DFT results

orthorhombic Li2PdO2 (Immm) was studied in GGA-PBE, where its conduction-band effective mass equals 0.86 mₑ. Within GGA-PBEsol, CdPdF6 (R-3) is found to have a bulk modulus B0 of 29 GPa. scheelite-type NaO4I was studied in PET-OMAD-S (machine-learned potential), where its V/N equals 14.4 Å3/atom. In experiments on it, the volume is 14.18 Å³/atom (diffraction). Within r²SCAN, hcp Zn (biaxially strained by +1.2% in the (0001) plane) is found to have an average band velocity magnitude at EF of 13.91 10⁵ m/s, an orientationally averaged unscreened plasma frequency of 9.093 eV, an ab-plane unscreened plasma frequency of 7.850 eV, a c-axis Drude plasma frequency of 11.17 eV, a direction-averaged ρλ of 9.500 10⁻¹⁶ Ω m² and an ab-plane ρ × λ of 11.83 10⁻¹⁶ Ω m². When unstrained Zn (P63/mmc) is measured, the plasma energy is 10.01 eV and the plasma energy is 10 eV.